Calculations on ordered Ba₀.₅Sr₁.₅CaMoO₆ [No. 115] with HSE06@PBE yield a computed energy band gap of 3.90 eV.
With DFT (PBE), we obtain for a (001)-oriented surface of Ba1 N2 Si1 [No. 64] (3.8 Å thick film) a surface energy γ of 1.08 J m⁻².
Calculations on ordered Mg₀.₇₅Zn₀.₂₅Te₀.₈₇₅Se₀.₁₂₅ [No. 44] with optB88-vdW yield a me* of 0.27 m_0.
With PET-OMAD-S (machine-learned potential), we obtain for L10 PdPt an average volume per atom of 14.7 Å³ per atom.
Calculations on a (112̄0)-oriented surface of ordered Sn₀.₂₅Si₀.₂₅Ge₀.₅ [No. 160] (H-terminated 4.1 Å slab) with DFT (PBEsol) yield an E_vac − E_VBM of 4.95 eV.
Calculations on a neutral W vacancy in 2H-WSe2 [P63/mmc] (24-atom cell) with rev-vdW-DF2 (remark: doubtful: the moment doesn't fit the electron count, so bands are partly filled on this k-mesh) yield a total spin magnetic moment of the cell of 0.748 μB and a largest atomic spin magnetic moment of 0.098 μB.
Calculations on a (001)-oriented surface of strontianite (strontium carbonate) (12.8 Å thick film) with PBE+D3 (remark: doubtful: it includes the strain energy of another functional's geometry) yield a surface energy γ of 0.86 J m⁻².
Calculations on a 2D slab of Sb3 Sc1 Se2 Te4 [No. 6] (2-layer-thick film) with r²SCAN+rVV10 (remark: doubtful) yield a CBM depth below vacuum of 4.98 eV.
Calculations on a (110)-oriented surface of anatase-type zirconium oxide (5.7 Å thick film) with HSE06@PBE yield a computed lowest direct bandgap of 5.819 eV. Experiment gives bulk ZrO2 (monoclinic, P21/c) a smallest direct gap of 5.3 eV (electron energy loss spectroscopy).
Calculations on a (100) film of VO2 (about 9 Å thick) with DFT (PBEsol) yield a DOS within ~0.2 eV of EF of 0.416 states/eV per atom, a spin polarisation of the electronic states near the Fermi level of 93.75 % and a largest atomic spin magnetic moment of 1.352 μB.
With r2SCAN meta-GGA, we obtain for a (001)-oriented surface of monoclinic indium niobate (10.3 Å thick film) a computed lowest direct bandgap of 3.154 eV.
Calculations on a (112̄0)-oriented surface of Ga1 In1 N1 Sb1 [No. 156] (5.8 Å thick film) with PET-OMat-S (machine-learned potential) yield a surface energy γ of 0.29 J m⁻².
With PBE+D3, we obtain for the (100) surface of PbSi2C3 [Imm2] (9.8 Å film) an E_vac − E_VBM of 5.03 eV.
Calculations on a neutral platinum-site vacancy (V_{Pt}) in Al3 Cu1 Pt1 [No. 156] (+2% biaxial (0001) strain, 45-atom supercell, elemental reference states) with DFT-LDA (remark: doubtful: it includes the strain energy of another functional's geometry) yield a formation energy E_f of 3.49 eV.
With HSE06@PBE, we obtain for a (112̄0)-oriented surface of wurtzite silicon carbide (H-terminated 9.2 Å slab) a CBM depth below vacuum of 1.89 eV.
Calculations on a (112̄0)-oriented surface of ordered Cd₀.₄Zn₀.₆S₀.₈Se₀.₂ [No. 160] (4.0 Å thick film) with r2SCAN meta-GGA yield a computed energy band gap of 2.76 eV.
Calculations on CaCo2As2 [I4/mmm] with DFT-LDA yield a net magnetization of 0.25 μB per atom.
With MACE-MPA-0 (machine-learned potential), we obtain for a neutral silicon-site vacancy (V_{Si}) (site 3 of 7) in ordered Ge₀.₂₅Si₁.₇₅C [No. 156] (supercell size: 36 atoms, reference: pure elements) (remark: doubtful: it includes the strain energy of another functional's geometry) a formation energy E_f of -0.97 eV.
With revPBE, we obtain for a neutral oxygen-site vacancy (V_{O}) (next to 1 Ga and 3 In) in ordered InGa₀.₅Al₀.₅O₃ [No. 187] (supercell size: 30 atoms, reference: pure elements) (remark: doubtful: it includes the strain energy of another functional's geometry) a formation energy E_f of 3.88 eV.
With HSE06@PBE, we obtain for a 2D slab of CdI2-type platinum(IV) oxide (number of layers: 1) a computed energy band gap of 3.28 eV. In experiments on PtO2 (P-3m1), the band gap is 1.8 eV (nanostructure, quoted from Jin et al.).
With PET-MAD-S 1.6 (machine-learned potential), we obtain for a neutral sulfur-site vacancy (V_{S}) in Cd3 S1 Se2 [No. 164] (supercell size: 24 atoms, reference: pure elements) a formation energy E_f of 2.65 eV.
Calculations on Ti2Sn2S7Se [Cm] with PBE+D3(BJ) yield a formation energy per atom of -0.86 eV per atom.
Calculations on a sheet of 4H-CdI2 [P63mc] (1 layer) with HSE06@PBE yield a computed energy band gap of 3.33 eV. In experiments on CdI2 (P63mc), the band gap is 3.2 eV (an indirect gap, at an unstated temperature, by optical absorption, on a single crystal).
With DFT-LDA, we obtain for a neutral Ge vacancy in hexagonal-diamond Ge [P63/mmc] (under +1.2% of biaxial strain in the (0001) plane, 36-atom cell, from the pure elements) a formation energy E_f of 2.54 eV. Experimentally, Ge (Fd-3m) has a vacancy formation energy of 192.9 kJ/mol, or 1.999 eV.